| formula | space group | system | functional | remark | result | observed |
|---|---|---|---|---|---|---|
| B1 SrO | - | - | vdW-DF2 | - | hole eff. mass (directional harmonic avg.) 0.887 m_0; modulus of rigidity (Hill average) 58.62 GPa; polycrystalline Young's modulus (Hill) 142.8 GPa; elastic modulus C11 166.2 GPa; elastic modulus C12 43.67 GPa | shear modulus = 58.7 GPa, Young's modulus = 142.3 GPa (300 K, Hill average of single-crystal elastic constants), C11 = 175.47 GPa (rock salt, 298 K), C12 = 43.5 GPa (rock salt, single crystal) |
| CsBiF₄ | C2, #5 | - | r2SCAN | doubtful | hole eff. mass (directional harmonic avg.) 2.412 m_0 | - |
| α-WSnO₄ | - | - | PBEsol | - | hole eff. mass (directional harmonic avg.) 1.395 m_0 | - |
| InGaS3 | R3m | - | r2SCAN+D3(BJ) | doubtful | hole eff. mass (directional harmonic avg.) 0.798 m_0 | - |
| LaCuF₆ | R-3m, #166 | - | MS-PBEl | doubtful | hole eff. mass (directional harmonic avg.) 1.484 m_0 | - |
| SrCaO2 | R-3m | +2% biaxial strain in the (0001) plane, other dimensions held | r2SCAN | - | hole eff. mass (directional harmonic avg.) 0.964 m_0; energy difference ΔE with respect to the unstrained lattice 8.618 meV/atom; avg. in-plane stress (+ = tension) 4.560 GPa | - |
| C₄H₁₀N₂S₄ | P2₁/c, #14 | [010]–[001] shear strain: +3% | r2SCAN+D3(BJ) | - | hole eff. mass (directional harmonic avg.) 1.337 m_0; energy difference ΔE with respect to the unstrained lattice 0.585 meV/atom; shear stress σ_s 0.502 GPa | - |
| PbRuO3 | P21/m | at 2 GPa | r2SCAN+D3(BJ) | - | hole eff. mass (directional harmonic avg.) 0.561 m_0 | - |
| KLiSn4Cl10 | I422 | at 4.5 GPa | r2SCAN | - | hole eff. mass (directional harmonic avg.) 0.977 m_0 | - |
| C14H18Br2At2N2 | P-1 | - | r2SCAN | doubtful | hole eff. mass (directional harmonic avg.) 3.891 m_0 | - |
| Cs₂ScAlF₄Cl₄ | I4/mmm, #139 | - | PBEsol | - | hole eff. mass (directional harmonic avg.) 1.387 m_0 | - |
| CHI3 | P63 | at 3 GPa | LDA | - | hole eff. mass (directional harmonic avg.) 0.476 m_0 | - |
| MgHg₄Zn₃S₈ | P3m1, #156 | - | PBEsol | - | hole eff. mass (directional harmonic avg.) 0.206 m_0 | - |
| Cd5BeS5Se | Cm | - | r2SCAN | - | hole eff. mass (directional harmonic avg.) 0.472 m_0 | - |
| SrS3 | Aea2 | - | GLLB-SC | - | hole eff. mass (directional harmonic avg.) 0.871 m_0 | - |
| K₂LaNb₅O₁₅ | P4/mbm, #127 | -3.6% biaxial (001) strain at constant perpendicular cell length | BEEF-vdW | - | hole eff. mass (directional harmonic avg.) 2.482 m_0; energy difference ΔE with respect to the unstrained lattice 44.16 meV/atom; avg. in-plane stress (+ = tension) -14.52 GPa | - |